Computed values

| formula | space group | case | theory | result | experimental value |
|---|---|---|---|---|---|
| BaS3 | P-421m | +1% biaxial strain in the (001) plane | HLE17 | calculated smallest direct gap 2.154 eV | BaS3 (P-421m): optical gap 2.6 eV (give or take 0.1, at room temperature, from a Tauc plot of transmittance, on a polycrystalline film) |
| trigonal MgCd$_{4}$ZnSe$_{6}$ | No. 156 | - | r2SCAN | calculated band gap 1.35 eV | - |
| orthorhombic KAuSe | No. 63 | - | r²SCANh | volume 30.0 Å³ per atom | volume 29.27 Å³/atom (diffraction) |
| rhombohedral Al$_{7}$P$_{2}$As$_{3}$Sb$_{2}$ | No. 160 | - | PET-MAD-S 1.6 (machine-learned potential) | elastic constant C44 34.07 GPa; Poisson's ratio (Hill average) 0.259; Vickers hardness (empirical estimate) 5.606 GPa; longitudinal speed of sound in a polycrystal 5.667 km/s; transverse speed of sound in a polycrystal 3.231 km/s; elastic Debye temperature 370.7 K | - |